Computed values

DFT (LDA) run on RuIr₃Co in C2/m finished: calculated E_gap = 0.00 eV
DFT (PBEsol) run on β-Mn2V2O7 in C2/m finished: V/N = 12.0 A^3/atom; vs measured: volume 12.85 Å³/atom (diffraction)
MS1 run on Al₄N₂PAs in R3m, mercury-on-aluminum substitution (Hg_Al) (site 4 of 4), 1/16 substitution finished: mean density of states in a window of roughly ±0.4 eV centred on E_F = 0.086 states/eV per atom
DFT (PBEsol) run on LiRuO₃(11-20) slab in R3c, 10.0 Å slab finished: average distance from each atom to its closest neighbor = 1.852 Å, film thickness measured between the outermost atomic centers = 9.856 Å, minimum atomic pair distance r_min = 1.721 Å
DFT (r2SCAN) run on Ti₃Nb₂ in I4/mmm, neutral hydrogen interstitial (Hᵢ), 25-site supercell finished: mean density of states in a window of roughly ±0.4 eV centred on E_F = 1.347 states/eV per atom
DFT (r2SCAN) run on ThMn₁₂ in I4/mmm, molybdenum-on-manganese substitution (Mo_Mn) (14-fold site), 1/24 substitution (remark: doubtful) finished: mean density of states in a window of roughly ±0.4 eV centred on E_F = 0.809 states/eV per atom, spin polarization near the Fermi level = 5.44 %, total magnetic moment per cell = 11.73 μB, max. atomic spin moment m_s = 3.884 μB
DFT (r2SCAN) run on RuRh2Co in R-3m, (11-20) surface, 4.0 Å film (remark: doubtful) finished: calculated E_gap = 0.00 eV
DFT (r2SCAN) run on Y₆ZnTe₂ in P-62m, neutral zinc-on-tellurium antisite defect (Zn_Te), 27-site supercell finished: mean density of states in a window of roughly ±0.4 eV centred on E_F = 1.197 states/eV per atom
DFT (PBEsol) run on MgScGa in Pnma finished: mean density of states in a window of roughly ±0.4 eV centred on E_F = 0.588 states/eV per atom
WC run on Hf2RhAl3 in R-3m, Ni substituting for Rh, 1 in 4 (remark: doubtful: it includes the strain energy of another functional's geometry) finished: ΔE_sub = 0.81 eV
MEAM (force field) run on CoNi₅(11-20) slab in P-6m2, 7.3 Å slab finished: surface energy γ = 1.99 J m⁻²
DFT (r2SCAN) run on TaRhCoZn(100) slab in I-4m2, 4.0 Å slab finished: surface energy γ = 2.35 J m⁻²
DFT (LDA) run on RuNi4 in I4/m, (110) surface, 11.9 Å film finished: calculated E_gap = 0.00 eV
rev-vdW-DF2 run on Sc2Nb3Ge3 in Amm2, As substituting for Ge (site 2 of 4), 1 in 12 finished: mean density of states in a window of roughly ±0.4 eV centred on E_F = 0.549 states/eV per atom
hybrid DFT (HSE06) run on YO₂(010) slab in C2/m, 5.6 Å slab finished: average distance from each atom to its closest neighbor = 1.927 Å, film thickness measured between the outermost atomic centers = 3.681 Å, minimum atomic pair distance r_min = 1.437 Å
DFT (PBEsol) run on HfPd₄Zn₅(101) slab in P4/mmm, 12.1 Å slab finished: E_vac − E_F = 4.37 eV
hybrid DFT (HSE06) run on SrNiGe2 in R-3m finished: calculated E_gap = 0.00 eV
DFT (r2SCAN) run on LaLuCu₂O₂Se₂ in P4mm, arsenic-on-selenium substitution (As_Se) (site 2 of 2), 1/8 substitution finished: ΔE_sub = 1.21 eV
DFT (r2SCAN) run on Ca2Co2BC in Imma finished: mean density of states in a window of roughly ±0.4 eV centred on E_F = 0.473 states/eV per atom, energy of mixing ΔE_mix (reference states: CaCoC and CaCoB, both in space group P4/nmm) = 6.868 meV per atom
DFT (LDA) run on ordered In₀.₅Ga₀.₅F₃ in R-3, silicon-on-indium substitution (Si_In), 1/4 substitution finished: calculated widest band gap in the vicinity of the Fermi level = 4.075 eV, calculated electronic gap between occupied and empty levels = 0.000 eV
DFT (PBEsol) run on Sc2HfB6 in P6/mmm finished: V/N = 9.8 A^3/atom
DFT (r2SCAN) run on In₂Al₂NP₃(11-20) slab in P3m1, 9.6 Å slab finished: electron affinity χ = 4.33 eV
DFT (PBEsol) run on hexagonal potassium lithium sulphate, phosphorus-on-oxygen substitution (P_O) (2-fold site), 1/24 substitution finished: calculated widest band gap in the vicinity of the Fermi level = 3.426 eV, calculated electronic gap between occupied and empty levels = 0.000 eV
N12 run on Y2Ga4ScAlN8 in Amm2 (remark: doubtful: it includes the strain energy of another functional's geometry) finished: formation energy = -0.75 eV per atom
HISS+SOC run on ordered GeS₀.₂₅Te₀.₇₅ in Cm, neutral oxygen interstitial (Oᵢ), 32-site supercell finished: calculated widest band gap in the vicinity of the Fermi level = 0.404 eV, calculated electronic gap between occupied and empty levels = 0.404 eV
PBEsol+SOC run on V3Al in Pm-3n, Re substituting for Al, 25% Re finished: mean density of states in a window of roughly ±0.4 eV centred on E_F = 1.180 states/eV per atom
DFT (LDA) run on Pt₃PdNi₇ in P1, neutral vacancy on the platinum sublattice (V_Pt) (site 2 of 3), 33-site supercell finished: mean density of states in a window of roughly ±0.4 eV centred on E_F = 1.606 states/eV per atom, spin polarization near the Fermi level = -48.75 %, total magnetic moment per cell = 16.79 μB, max. atomic spin moment m_s = 0.720 μB
hybrid DFT (HSE06) run on Ti₄TaN₄(100) slab in I4/m, 6.6 Å slab finished: mean density of states in a window of roughly ±0.2 eV centred on E_F = 0.343 states/eV per atom
PET-OMAD-S (machine-learned potential) run on Ca2Cu2Sn in C2/c, (100) surface, 14.1 Å film finished: surface energy γ = 0.81 J m⁻²
hybrid DFT (HSE06) run on wolframite-type scandium orthotantalate, aluminum-on-scandium substitution (Al_Sc), 1/4 substitution finished: calculated widest band gap in the vicinity of the Fermi level = 5.631 eV, calculated electronic gap between occupied and empty levels = 5.631 eV
DFT (PBEsol) run on Ag2Ta2Se5S in Cm finished: formation energy = -0.56 eV per atom
MACE-MPA-0 (machine-learned potential) run on ordered ZnTa₀.₅Nb₁.₅N₄ in R-3m finished: bulk modulus = 188 GPa